Computed values

formula  symmetry  system  functional  atomic volume [Å^3/atom]  measured
antifluorite Mg2Ge  -  +1% biaxial strain in the (111) plane  optB88-vdW  22.4  -
Cu2Ag7  P-31m  -  MACE-MPA-0 (machine-learned potential)  16.8  -
AlW3  Immm, #71  -  MS1  15.4  -
Li2Lu2Pd2SnSi  R3m  -  DFT-PBEsol  16.6  -
NaAg2InCl6  R3  -  optB88-vdW  24.2  -
CaMgTi4O8  Amm2, #38  -  DFT-PBEsol  10.1  -
Ti2Nb3Ru5  P4/mmm, #123  -  DFT-PBEsol  14.9  -
BaMgAg2Al  I-4m2  +0.5% uniaxial strain along [110]  MACE-MPA-0 (machine-learned potential)  25.5  -
Cd6BeS3Te4  R3m, #160  -  PET-OMat-S (machine-learned potential)  29.8  -
NpGa2  Fd-3m, #227  -  MACE-MPA-0 (machine-learned potential)  19.2  -
C2I4O2Pt2  C2/c  at 2 GPa  PET-OMat-S+D3(BJ) (machine-learned potential)  24.3  -
KAgC2N2  R-3m, #166  -  DFT-PBEsol  23.5  KAgC2N2 (P-31c): volume 23.02 Å³/atom (diffraction)